Within r²SCAN, Zr3Pd4Cd (space group Im-3m) is found to have a volume of 18 Å³/atom.

TbCu3Ge4 (space group R-3m) was studied in the learned potential PET-OMat, at its own relaxed structure and not DFT's, where its volume, as a learned potential alone relaxes it equals 17.39 Å³ per atom, its formation energy, as a learned potential alone relaxes it equals -0.112 eV per atom and its energy above rivals, as a learned potential alone relaxes it equals 210 meV per atom.

strontium manganese trioxide (space group C2/c) was studied in r2SCAN+U, where its volume equals 12 Å³/atom. Experimentally, SrMnO3 (P63/mmc) has a volume of 11.64 Å³/atom (diffraction).

Within r²SCAN, AgGaSiTe4 (space group Pc) is found to have a calculated band gap of 1.5 eV.

Within r2SCAN+rVV10, K2SiB6P (space group R-3m) is found to have a net moment of 0.0 μB/atom.

Within r²SCAN, CsBeAuS2 (space group Cmme) is found to have a density of 5.49 g/cm³, an energy above competing phases of 22 meV/atom and a cohesive energy of 3.78 eV/atom.

Within HSE06, RbIrF4 (space group C2/c) is found to have a calculated band gap of 3.2 eV.

CaAl2ThO6 (space group Imm2) was studied in HSE06, where its net moment equals 0.0 μB/atom.

Within a Pourbaix diagram (r2SCAN+U, with tabulated energies of ions and oxides), NiPa2O6 (space group P42/mnm) is found to have a largest share of its atoms other than O and H that dissolve or leave as gas at pH 0 from 1.23 to 1.8 V of 100 %, a volume of the solids with oxygen that it turns into where it is least stable at pH 0 from 1.23 to 1.8 V, over its own of 0.0 and a largest driving force to decompose in water at pH 0 from 1.23 to 1.8 V of 0.21 eV per atom.

Within r2SCAN+U+rVV10 fit to orders, mean field, V2O3F (space group Imma) is found to have a mean-field Curie temperature by the fit to orders of 283 K.

Within PBEsol+DMFT at 600 K with a fixed double counting, paramagnetic, CrNi2H2 (space group C2/m) (double counting: fixed, kelvin: 600) is found to have a paramagnet's gap by DMFT of 0.0 eV, a mass enhancement by DMFT of 3.1, an electronic heat capacity coefficient γ by DMFT, per formula unit of 32.3 mJ/(mol K²), a paramagnet's largest lasting local moment along one axis by DMFT of 2.2 μB and a largest instantaneous local moment along one axis by DMFT of 2.90 μB.

CsPbBiF6 (space group C2/m) was studied in r²SCAN, where its energy of formation equals -2.7 eV/atom.

CaMn2OsO6 (space group P1) was studied in r²SCAN, where its net moment equals 0.6 μB/atom.

Within r2SCAN+U fit to orders, Monte Carlo, K2Ni2CoF9 (space group P3m1) is found to have a Néel temperature by the fit to orders of 305 K.

Within r²SCAN, Sr3In (space group Fm-3m) is found to have a net moment of 0.0 μB/atom.

Cs3PS4 (space group I-43m) was studied in r2SCAN+rVV10, where its energy of formation equals -1.2 eV/atom.